1. HfSnO4 (#65), nitrogen on the oxygen site (N_O) (next to 2 Hf and 1 Sn), 25% N doping, -0.8% biaxial strain in the (010) plane ({110} in the parent tetragonal cell): mBJ theoretical highest occupied to lowest unoccupied eigenvalue gap 3.129 eV
2. Hf3ZnN (#63), carbon on the nitrogen site (C_N), 1 in every 6 substituted: DFT (PBE) DOS near EF (about ±0.4 eV) 0.597 states/eV per atom
3. GeTiO4 (#65): DFT-LDA theoretical band gap Eg 1.08 eV
4. cubic ZnS, (110) facet, 11.6 Å thick film: HSE06@PBE ionisation energy 6.87 eV; vs measured: ionisation energy 7.5 eV ((110) face, photoemission)
5. HfSiC2 (#160): PBE0 theoretical largest energy gap near the Fermi level 2.705 eV, theoretical highest occupied to lowest unoccupied eigenvalue gap 2.705 eV
6. NiCuAl (#156), (11-20) facet, 6.7 Å thick film: DFT (PBE) work function 4.43 eV
7. BaPt2S3 (#92), strontium on the barium site (Sr_Ba), 1 in every 4 substituted: PET-OMat-S (machine-learned potential) substitution energy E_sub 0.35 eV
8. ordered Ga0.5Al0.5Te (#156), sheet, 1-layer-thick film: MS2 (remark: doubtful) ionisation energy 5.38 eV
9. alpha-CuInSe2, (110) facet, 8.2 Å thick film: r2SCAN meta-GGA conduction band minimum below the vacuum level 4.26 eV; vs measured: CuInSe2 (chalcopyrite, I-42d): electron affinity 4.58 eV (300 K)
10. ZrPtSe2Te2 (#6), sheet, 1-layer-thick film: PBE+D3(BJ) cleavage energy 0.58 J/m^2
11. MoSi4C5 (#156), antimony on the silicon site (Sb_Si) (site 4 of 4), 1 in every 16 substituted: rVV10 (remark: doubtful: it includes the strain energy of another functional's geometry) substitution energy E_sub 3.32 eV
12. HfZrCN (#160), (11-20) facet, 6.5 Å thick film: r2SCAN meta-GGA (remark: doubtful: it includes the strain energy of another functional's geometry) surface energy γ 3.27 J/m^2
13. WMo2 (#69), (010) facet, 4.4 Å thick film: DFT-LDA (remark: doubtful: it includes the strain energy of another functional's geometry) surface energy γ 3.21 J/m^2
14. ordered Ga0.5Al0.5As0.5Sb0.5 (#160): r2SCAN meta-GGA (remark: doubtful) effective mass of electrons 0.22 m_0
15. PbGe3S4, sheet: DFT-LDA mean nearest-neighbour (NN) spacing 2.414 Å, distance between the outermost atomic planes 2.885 Å, lattice constant a 5.471 Å, mean bond length at the Pb site for 5-fold coordination 2.772 Å, mean bond length at the Ge site for 5-fold coordination 2.654 Å
16. TaMoS4 (#187), niobium on the molybdenum site (Nb_Mo), 1 in every 4 substituted: PBE+D3(BJ) substitution energy E_sub -0.60 eV
17. Ta3VZr4C4N4 (#156), tungsten on the tantalum site (W_Ta), 1 in every 6 substituted: DFT (PBEsol) lattice constant a 6.059 Å, c-axis length 5.725 Å, average nearest-neighbor distance at the 6-coordinate dopant site 2.182 Å, ΔV_atom/V_atom -0.674 %
18. InSn, (010) film, approx. thickness: 10 Å, orientation: {110} (parent cubic basis), substitution: Al for outermost In: WC work function 3.91 eV
19. GaAlNP (#156), (11-20) facet, 7.0 Å thick film: r2SCAN meta-GGA conduction band minimum below the vacuum level 4.08 eV
20. CuTi2S4 (I41/amd), Zr substituting for Ti, 1 in 8: DFT (PBEsol) lattice constant a 7.020 Å, c-axis length 9.935 Å, average nearest-neighbor distance at the 6-coordinate dopant site 2.535 Å, ΔV_atom/V_atom 1.687 %
21. LaB6 (#221), (110) facet, 14.7 Å thick film: PBE+D3 DOS near EF (about ±0.2 eV) 0.192 states/eV per atom
22. CaIn2 (#194), strontium on the calcium site (Sr_Ca), 1 in every 12 substituted: SCAN DOS near EF (about ±0.4 eV) 0.165 states/eV per atom
23. MoN (P63/mmc), Mn substituting for Mo (site 1 of 2), under -0.8% of biaxial strain in the (0001) plane, 1 in 16: r2SCAN meta-GGA DOS near EF (about ±0.4 eV) 0.365 states/eV per atom, spin polarization ratio near the Fermi energy 10.52 %, net μ_spin per cell 3.408 μB, max. atomic spin moment ms 3.377 μB
24. trigonal Te (P3121), neutral Cu interstitial, 27-atom cell: PBE+D3(BJ) theoretical highest occupied to lowest unoccupied eigenvalue gap 0.000 eV